Computed values

Task: estimate the MACE-MPA-0 (machine-learned potential) result for rhombohedral Al2LaBO6 in R32.
Answer: volume per atom 10.3 Å^3/atom

Task: estimate the DFT-PBE result for cubic AlLiH4 in P-43m (+1.5% biaxial strain parallel to (110)).
Answer: computed E_gap 3.94 eV

Task: estimate the DFT-PBE result for a sheet of SnTe (-1.5% uniaxial strain in its plane, at right angles to a shortest lattice vector).
Answer: energy relative to the unstrained structure 1.277 meV per atom and uniaxial stress as force per unit width (positive for tension) -0.485 N/m

Q: What does DFT-PBEsol give for rhombohedral Nb4Se3 in R-3m?
A: The DOS within ~0.2 eV of EF is 0.799 states/eV per atom.

Q: What does DFT-PBEsol give for tetragonal Ru7Ti2Ta5 in P4/mmm?
A: The volume per atom is 15.1 Å^3/atom.

Task: estimate the DFT-PBEsol result for trigonal InCu2Au2 in P3m1.
Answer: lattice parameter a 2.897 Å, c lattice constant 22.00 Å, calculated density 13.21 g/cm^3 and mean nearest-neighbour (NN) spacing 2.679 Å

Task: estimate the DFT (LDA) result for InSb.
Answer: bulk modulus K 46 GPa
In the lab, it shows a bulk modulus of 45.6 GPa (zincblende, ultrasonic).

Task: estimate the PBE+D3(BJ) result for trigonal MoYSe3 in P3m1 (+3.6% biaxial strain in (0001), no Poisson relaxation).
Answer: mean nearest-neighbour (NN) spacing 2.578 Å, shortest Mo–X distance (X in the first shell) 2.437 Å and maximum first-shell bond length around molybdenum 2.482 Å

Task: estimate the DFT-PBE result for LaLuO3 in P3m1 (+1.6% uniaxial strain along [0001]).
Answer: static relative permittivity 24.3
When unstrained LaLuO3 (perovskite, Pnma) is measured, the static permittivity is 22 (single crystal).

Task: estimate the HSE06@PBE result for cubic TlCsF3 in Fm-3m (-1% biaxial strain parallel to (001)).
Answer: computed smallest direct gap 3.234 eV

Q: What does MACE-MPA-0 (machine-learned potential) give for MnFePdNi5 in P4/mmm?
A: The C44 is 123.3 GPa, the Poisson's ratio (Voigt–Reuss–Hill average) is 0.280, the longitudinal sound velocity vl (polycrystalline) is 5.876 km/s, the transverse elastic wave velocity in the polycrystal is 3.247 km/s and the Debye temperature (elastic) is 470.5 K.

Q: What does DFT-PBE give for orthorhombic PtRu2 in Immm?
A: The DOS within ~0.2 eV of EF is 0.823 states/eV per atom, the mean Fermi velocity ⟨vF⟩ is 4.835 10⁵ m/s, the free-carrier plasma energy averaged over all directions is 6.816 eV and the direction-averaged resistivity scaling figure of merit (ρ0λ) is 6.346 10⁻¹⁶ Ω m².

Q: What does DFT (r2SCAN) give for rhombohedral CdPbSe2 in R-3m?
A: The calculated density is 7.595 g/cm^3, the mean nearest-neighbour (NN) spacing is 2.921 Å, the lattice parameter a is 4.194 Å, the c lattice constant is 20.56 Å and the average of the 6 shortest interatomic distances from the Cd site is 2.872 Å.

Task: estimate the MACE-MPA-0 (machine-learned potential) result for monoclinic ScAlO3 in C2/m.
Answer: E_f -3.43 eV/atom

Q: What does DFT-PBE give for half-Heusler CuCdSb?
A: The DOS within ~0.2 eV of EF is 0.329 states/eV per atom and the mean Fermi velocity ⟨vF⟩ is 8.485 10⁵ m/s.

Q: What does DFT (r2SCAN) give for K4CuFeF8 in P4/mmm?
A: The largest local spin magnetic moment μ_spin is 3.800 μB.

Q: What does DFT-PBE give for trigonal SbB5N6 in P3m1?
A: The volume per atom is 7.4 Å^3/atom.

Task: estimate the DFT-PBE result for trigonal GaInAsSb in P3m1.
Answer: lowest optical phonon frequency at Γ (imaginary shown as negative) 39.64 cm⁻¹

Task: estimate the DFT-PBEsol result for triclinic V4BiLiO12 in P-1 (under 5 GPa).
Answer: mh* (harmonic average over directions) 0.852 m₀

Q: What does PET-OMat-S (machine-learned potential) give for D022 TaAl3 in I4/mmm (+1% uniaxial strain along [110])?
A: The volume per atom is 16.1 Å^3/atom.
Experimentally, unstrained TaAl3 (I4/mmm) has a volume of 15.75 Å³/atom (293 K, diffraction).

Task: estimate the DFT-PBEsol result for wurtzite BP in P63mc.
Answer: bulk modulus K 170 GPa
As measured, BP (diamond-like, F-43m) has a bulk modulus of 174 GPa.

Task: estimate the DFT (r2SCAN) result for W2MoO9 in P4/mmm (at 2 GPa).
Answer: lattice parameter a 3.793 Å, c lattice constant 11.38 Å, calculated density 6.162 g/cm^3, mean nearest-neighbour (NN) spacing 1.895 Å, shortest W–X distance (X in the first shell) 1.897 Å and maximum first-shell bond length around tungsten 1.901 Å

Task: estimate the PBE+D4 result for rhombohedral MgI2 in R-3m (-2.4% biaxial strain in (0001), no Poisson relaxation) (remark: without LO-TO splitting).
Answer: maximum zone-center phonon frequency (no LO-TO splitting) 281 cm⁻¹

Task: estimate the DFT (r2SCAN) result for cubic In2FeS4 in Fd-3m ([001] axis strained uniaxially by +3.6%).
Answer: DOS within ~0.4 eV of EF 0.251 states/eV per atom, spin polarisation of the electronic states near the Fermi level -99.82 % and largest local spin magnetic moment μ_spin 3.264 μB

Task: estimate the DFT (r2SCAN) result for monoclinic Ti6CN5 in C2/m (+2.25% biaxial strain parallel to (100)).
Answer: volume per atom 9.9 Å^3/atom

Q: What does DFT-PBEsol give for a sheet of LuNbS6 (-1.5% uniaxial strain in its plane, at right angles to a shortest lattice vector)?
A: The lattice parameter a is 3.441 Å, the lattice parameter b is 4.968 Å, the mean nearest-neighbour (NN) spacing is 2.308 Å, the thickness between the outermost atoms is 6.160 Å, the shortest Nb–X distance (X in the first shell) is 2.494 Å and the maximum first-shell bond length around niobium is 2.612 Å.

Q: What does DFT-PBEsol give for Heusler Co2MnGa in Fm-3m?
A: The Debye temperature (elastic) is 485.0 K.
In the lab, Co2MnGa (Fm-3m) shows a Debye temperature of 360 K (L21 full Heusler, single crystal, calorimetric, specific heat).

Q: What does DFT-PBEsol give for rhombohedral ordered Sn3P0.5As1.5 in R-3m (under 2 GPa)?
A: The lattice parameter a is 9.196 Å, the c lattice constant is 11.56 Å, the calculated density is 5.693 g/cm^3, the mean nearest-neighbour (NN) spacing is 2.792 Å, the shortest P–X distance (X in the first shell) is 2.765 Å and the maximum first-shell bond length around phosphorus is 2.765 Å.

Q: What does PET-OMAD-S (machine-learned potential) give for orthorhombic ordered Ga0.5Al0.5N in Pmc2_1?
A: The volume per atom is 10.9 Å^3/atom.

Q: What does DFT-PBEsol give for YAlO3 in R-3 (at 4.5 GPa)?
A: The lattice parameter a is 5.170 Å, the c lattice constant is 14.16 Å, the calculated density is 4.982 g/cm^3, the mean nearest-neighbour (NN) spacing is 1.951 Å and the average of the 6 shortest interatomic distances from the Y site is 2.256 Å.
As measured, YAlO3 (perovskite, Pnma) at ambient pressure has a density of 5.37 g/cm³ (single crystal).

Task: estimate the PBE+U result for cubic Ga4Pt13Gd6 in Im-3m.
Answer: volume per atom 19.3 Å^3/atom

Task: estimate the PBE+D3(BJ) result for In2PAs in P-4m2 (+1% uniaxial strain along [100]) (remark: doubtful: the gap is so narrow that the bands may be crossed or inverted).
Answer: computed smallest direct gap 0.059 eV